HfSe3SnTe (#8), +1% biaxial strain in the (100) plane | PBE+D3(BJ) | lattice constant a 14.10 Å | lattice constant b 3.779 Å | lattice parameter c 6.965 Å | crystal density 6.770 g/cm^3 | average nearest-neighbor distance 2.727 Å | minimum first-shell coordination distance d_min of Hf 2.659 Å
C3Ge2Si4Sn (#156) | rev-vdW-DF2 | lattice constant a 3.138 Å | lattice parameter c 17.50 Å | crystal density 4.588 g/cm^3 | average nearest-neighbor distance 2.101 Å
NbO5Ta (#11), +0.8% biaxial strain in the (001) plane | DFT (PBE) | lattice constant a 3.982 Å | lattice constant b 3.886 Å | lattice parameter c 12.98 Å | crystal density 5.850 g/cm^3 | average nearest-neighbor distance 1.886 Å | minimum first-shell coordination distance d_min of Nb 1.787 Å
ScB7N8 (Cm), +3% uniaxial strain along [010] | PBE+D3(BJ) | lattice constant a 14.59 Å | lattice constant b 2.646 Å | lattice parameter c 8.613 Å | crystal density 2.519 g/cm^3 | average nearest-neighbor distance 1.484 Å | minimum first-shell coordination distance d_min of B 1.389 Å
h-boron nitride, +1.6% uniaxial strain along [1-100] | rev-vdW-DF2 | lattice constant a 2.538 Å | lattice parameter c 6.555 Å | crystal density 2.276 g/cm^3 | average nearest-neighbor distance 1.454 Å | minimum first-shell coordination distance d_min of B 1.454 Å | longest B–neighbour distance in the first coordination sphere 1.467 Å; vs measured: unstrained BN (h-BN, P63/mmc): density 2.27 g/cm³; unstrained BN (hexagonal, P63/mmc): a = 2.507 Å
Cr2O2Se (I41md), at 4.5 GPa | r2SCAN meta-GGA | lattice constant a 5.530 Å | lattice parameter c 8.985 Å | crystal density 5.197 g/cm^3 | average nearest-neighbor distance 1.990 Å | average nearest-neighbor distance at the 3-coordinate Cr site 1.886 Å
Ba2BiNbO6 (P4/mmm), at 8 GPa | DFT (PBE) | lattice constant a 4.243 Å | lattice parameter c 8.456 Å | crystal density 7.335 g/cm^3 | average nearest-neighbor distance 2.229 Å | minimum first-shell coordination distance d_min of Nb 1.909 Å | longest Nb–neighbour distance in the first coordination sphere 2.122 Å
Co8Si3Ge (Pm), +1.5% biaxial strain in the (001) plane | DFT (PBE) | lattice constant a 5.005 Å | lattice constant b 3.792 Å | lattice parameter c 7.001 Å | crystal density 7.852 g/cm^3 | average nearest-neighbor distance 2.331 Å | minimum first-shell coordination distance d_min of Ge 2.346 Å
cubic SrHfO3 (Pm-3m) | DFT (PBE) | lattice constant a 4.139 Å | crystal density 7.359 g/cm^3 | average nearest-neighbor distance 2.241 Å; vs measured: a = 4.08 Å (E2_1 (perovskite type)); SrHfO3 (perovskite): density 7.74 g/cm³ (from unit-cell volume)
K2NiO2 (#139) | DFT (PBEsol) | lattice constant a 3.918 Å | lattice parameter c 12.63 Å | crystal density 2.892 g/cm^3 | average nearest-neighbor distance 2.093 Å; vs measured: a = 3.953, c = 12.838 Å (diffraction)
Sn3Se4S2, sheet, +2% uniaxial strain in its plane, at right angles to a shortest lattice vector | r2SCAN meta-GGA | lattice constant a 6.513 Å | lattice constant b 11.57 Å | average nearest-neighbor distance 2.637 Å | thickness between the outermost atoms 3.160 Å | minimum first-shell coordination distance d_min of S 2.590 Å | longest S–neighbour distance in the first coordination sphere 2.601 Å
Co8GeSi7 (#146) | DFT (PBEsol) | lattice constant a 6.229 Å | lattice parameter c 15.31 Å | crystal density 7.171 g/cm^3 | average nearest-neighbor distance 2.300 Å | minimum first-shell coordination distance d_min of Ge 2.336 Å | longest Ge–neighbour distance in the first coordination sphere 2.743 Å
N4Nb3Ti (#187), -1% biaxial strain in the (0001) plane | DFT (PBE) | lattice constant a 2.919 Å | lattice parameter c 11.37 Å | crystal density 7.575 g/cm^3 | average nearest-neighbor distance 2.197 Å | minimum first-shell coordination distance d_min of Ti 2.176 Å | longest Ti–neighbour distance in the first coordination sphere 2.176 Å
Ba6LiN2Na (#187), +2% biaxial strain in the (0001) plane | DFT (PBEsol) | lattice constant a 8.422 Å | lattice parameter c 6.833 Å | crystal density 3.489 g/cm^3 | average nearest-neighbor distance 3.013 Å | minimum first-shell coordination distance d_min of Na 4.223 Å | longest Na–neighbour distance in the first coordination sphere 4.394 Å
M'-YTaO4 (P2/c), -0.75% biaxial strain in the (001) plane | DFT (PBEsol) | lattice constant a 5.066 Å | lattice constant b 5.382 Å | lattice parameter c 5.313 Å | crystal density 7.706 g/cm^3 | average nearest-neighbor distance 1.975 Å | minimum first-shell coordination distance d_min of Ta 1.872 Å; vs measured: YTaO4 (M' monoclinic, P2/c): density 7.55 g/cm³ (lightly doped phosphor); YTaO4 (P2/c): a = 5.109, c = 5.296 Å (powder, synchrotron X-ray diffraction, on the paper's own axes)
LaMnP (P63/mmc) | DFT (PBE) | lattice constant a 4.143 Å | lattice parameter c 25.11 Å
NiPt3Si4 (#6), +2.4% biaxial strain in the (001) plane | DFT (PBE) | lattice constant a 5.635 Å | lattice constant b 3.657 Å | lattice parameter c 5.806 Å | crystal density 10.50 g/cm^3 | average nearest-neighbor distance 2.395 Å | minimum first-shell coordination distance d_min of Ni 2.370 Å
Mg2O8Pt3 (#166) | DFT (PBEsol) | lattice constant a 6.029 Å | lattice parameter c 14.51 Å | crystal density 8.308 g/cm^3 | average nearest-neighbor distance 2.034 Å | minimum first-shell coordination distance d_min of O 2.003 Å | longest O–neighbour distance in the first coordination sphere 2.222 Å
ZrMn6Al3As3 (P-6m2), +4.5% biaxial strain in the (0001) plane | DFT (PBEsol) | lattice constant a 5.223 Å | lattice parameter c 8.139 Å | crystal density 6.275 g/cm^3 | average nearest-neighbor distance 2.552 Å | minimum first-shell coordination distance d_min of As 2.507 Å | longest As–neighbour distance in the first coordination sphere 2.800 Å
AlN2Y (#160) | DFT (PBE) | lattice constant a 3.411 Å | lattice parameter c 17.17 Å | crystal density 4.142 g/cm^3 | average nearest-neighbor distance 2.002 Å
AsGaMo (#107), -1.6% biaxial strain in the (110) plane | DFT (PBEsol) | lattice constant a 3.263 Å | lattice parameter c 8.198 Å | crystal density 9.155 g/cm^3 | average nearest-neighbor distance 2.615 Å | minimum first-shell coordination distance d_min of Mo 2.596 Å | longest Mo–neighbour distance in the first coordination sphere 3.263 Å
rutile manganese dioxide, -1% biaxial strain in the (001) plane | DFT (PBEsol) | lattice constant a 4.332 Å | lattice parameter c 2.853 Å | crystal density 5.393 g/cm^3 | average nearest-neighbor distance 1.861 Å | minimum first-shell coordination distance d_min of Mn 1.861 Å | longest Mn–neighbour distance in the first coordination sphere 1.865 Å; vs measured: unstrained MnO2 (pyrolusite, P42/mnm): a = 4.388, c = 2.865 Å (298 K, X-ray diffraction), density 5.026 g/cm³ (given as specific gravity)
Mo2Si10W3 (#69) | DFT (PBEsol) | lattice constant a 4.525 Å | lattice constant b 7.820 Å | lattice parameter c 22.62 Å | crystal density 8.497 g/cm^3 | average nearest-neighbor distance 2.590 Å | minimum first-shell coordination distance d_min of Mo 2.596 Å
alpha-silicon nitride, -1% biaxial strain in the (0001) plane | DFT (PBEsol) | lattice constant a 7.696 Å | lattice parameter c 5.668 Å | crystal density 3.205 g/cm^3 | average nearest-neighbor distance 1.726 Å | minimum first-shell coordination distance d_min of Si 1.721 Å | longest Si–neighbour distance in the first coordination sphere 1.748 Å; vs measured: unstrained Si3N4 (α, P31c): a = 7.748, c = 5.618 Å (298 K), density 3.2 g/cm³ (300 K)